First-principles data

compound & symmetry & case & functional & remark & result & observed \\
\hline
ZnSn$_{4}$ & No. 15 & neutral $\mathrm{v_{Sn}}$, 30-atom cell, Sn-rich & PET-OMAD-S (machine-learned potential) & - & ΔE$_{f}$ 0.50 eV & - \\
ordered ScSbSe$_{1.5}$Te$_{1.5}$ & - & sheet & r²SCAN & doubtful & conduction band minimum below the vacuum level 4.10 eV & - \\
KO3I & P21/m & (010) surface, 12.7 Å film & SCAN & doubtful: it includes the strain energy of another functional's geometry & surface energy 0.20 J/m² & - \\
SrRuGe$_{3}$ & No. 194 & neutral $\mathrm{v_{Sr}}$, 30-atom cell, from the pure elements & PET-OMAD-S (machine-learned potential) & - & ΔE$_{f}$ 2.61 eV & - \\
NbVO$_{5}$ & No. 129 & - & LDA & - & computed minimum direct band gap 1.681 eV & - \\
LaAu$_{3}$As$_{2}$ (100) & No. 2 & 8.4 Å film & r²SCAN & - & computed band-gap energy 0.00 eV & - \\
Hf$_{3}$Rh$_{2}$PdGaAl$_{2}$ (010) & No. 38 & 18.6 Å film & r²SCAN+D3(BJ)-ATM+SOC & doubtful: it includes the strain energy of another functional's geometry & surface energy 2.58 J/m² & - \\
Al$_{6}$PAs$_{3}$Sb$_{2}$ & No. 156 & neutral $\mathrm{v_{Al}}$ (site 6 of 6), 48-atom cell & RS-DDH & doubtful & total magnetization of the cell 0.500 μB; max. atomic spin moment m$_{s}$ 0.090 μB & - \\
Sr$_{6}$Zn$_{5}$Al & No. 10 & $\mathrm{Sn_{Al}}$, 1 in 4 & r²SCAN & - & mean density of states in a window of roughly ±0.4 eV centred on E$_{F}$ 0.647 states/eV per atom & - \\
InSbTe$_{2}$ & No. 166 & - & optB86b-vdW & doubtful: it includes the strain energy of another functional's geometry & heat of formation -0.18 eV/atom & - \\
SrRh$_{2}$P$_{2}$ & No. 139 & - & HSE06 & - & mean density of states in a window of roughly ±0.4 eV centred on E$_{F}$ 0.458 states/eV per atom & - \\
huntite-type YAl$_{3}$B$_{4}$O$_{12}$ & - & $\mathrm{Ge_{B}}$ (site 1 of 2), 1 in 8 & HSE06 & - & computed maximum bandgap in the neighbourhood of the Fermi energy 2.693 eV; computed ε(lowest unoccupied) − ε(highest occupied) 2.326 eV; total magnetization of the cell 1 μB & undoped YAl3B4O12 (R32): optical gap 7.5 eV (ultraviolet transmission cutoff) \\